compound	symmetry	system	experimental value	functional	proportion of lattice thermal conductivity due to interband phonon tunnelling at 300 K (Boltzmann transport, machine-learned interatomic potential) [%]	fraction of the scattering of heat-carrying phonons arising from four-phonon (4ph) processes at 300 K in a Boltzmann transport calculation with a machine learning interatomic potential (MLIP) [%]	cutoff MFP giving half of the total lattice thermal conductivity at 300 K by the BTE with a machine-learned force field [nm]	lattice thermal conductivity along the a axis at 300 K from the Boltzmann transport equation with a machine learning interatomic potential [W/(m K)]	MLIP-BTE κl ∥ b at 300 K [W/(m K)]	c-axis lattice thermal conductivity at 300 K from the Boltzmann transport equation with a machine-learned potential [W/(m K)]
TlLa₂NbMo₂O₁₂	C2/c	temperature: 300	-	Boltzmann equation in PET-MAD, on a structure that the potential relaxed and DFT didn't	28.51	9.0	10.7	1.69	1.37	1.33
ZnInAl₂As₃Se	Cm	temperature: 300	-	Boltzmann equation in PET-MAD, on a structure that the potential relaxed and DFT didn't	0.54	9.7	152.3	12.20	13.27	11.44
Heusler Fe₂VAl	-	temperature: 300	thermal conductivity 26 W/(m K) (polycrystal, 300 K, less the electrons' part, laser flash and 3-omega), thermal conductivity 27 W/(m K) (Heusler, 300 K)	Boltzmann equation in PET-MAD, on a structure that the potential relaxed and DFT didn't	0.00	9.0	54.5	77.75	77.75	77.75
GeSi	P-3m1	temperature: 300	-	Boltzmann equation in PET-MAD, on a structure that the potential relaxed and DFT didn't	0.43	5.9	123.9	47.39	47.39	21.00
Cu₂SiO₃	Cmc2₁	temperature: 300	-	Boltzmann equation in PET-MAD, on a structure that the potential relaxed and DFT didn't	9.62	19.0	5.7	3.80	3.04	4.04
Cu2MgPtO4	P2/c	temperature: 300	-	Boltzmann equation in PET-MAD, on a structure that the potential relaxed and DFT didn't	0.85	11.8	138.7	31.76	15.09	20.81
AgZn4Pd2AuO8	Pmmm	temperature: 300	-	Boltzmann equation in PET-MAD, on a structure that the potential relaxed and DFT didn't	2.79	10.4	18.6	6.32	17.98	4.75
platinum tin selenide PtSnSe	Pca2₁	temperature: 300	-	Boltzmann equation in PET-MAD, on a structure that the potential relaxed and DFT didn't	0.66	2.8	116.2	12.33	10.55	12.29
KNa₃Li₂AlAs₃	P-1	temperature: 300	-	Boltzmann equation in PET-MAD, on a structure that the potential relaxed and DFT didn't	39.40	14.4	7.5	0.84	0.77	0.58
Be₃N₂ (triberyllium dinitride)	P6₃/mmc	temperature: 300, grain: 20	-	Boltzmann equation in PET-MAD, on a structure that the potential relaxed and DFT didn't	5.00	5.0	14.0	18.65	18.65	20.94
La₅Bi₂Th₃SbO₈Te	P4mm	temperature: 300	-	Boltzmann equation in PET-MAD, on a structure that the potential relaxed and DFT didn't	2.71	8.0	27.7	9.51	9.51	1.78
cobalt manganese oxide Co₂Mn₅O₈	P2₁	temperature: 300	-	Boltzmann equation in PET-OMat, on a structure that the potential relaxed and DFT didn't	11.93	8.1	17.7	3.11	4.11	2.72
BeSiF₆	R-3	temperature: 300	-	Boltzmann equation in PET-MAD, on a structure that the potential relaxed and DFT didn't	17.32	10.7	4.5	4.48	4.48	6.08
SrHg2Bi2	I41/amd	temperature: 300	-	Boltzmann equation in PET-MAD, on a structure that the potential relaxed and DFT didn't	14.88	21.1	5.2	0.83	0.83	0.29
hafnium tungsten oxide HfW₂₄O₅₀	P3	temperature: 300, grain: 50	-	Boltzmann equation in PET-MAD, on a structure that the potential relaxed and DFT didn't	5.55	1.5	222.8	13.00	13.00	17.16
zinc beryllium telluride ZnBeTe₂	I-42d	temperature: 300	-	Boltzmann equation in PET-MAD, on a structure that the potential relaxed and DFT didn't	0.77	8.6	299.3	18.06	18.06	16.33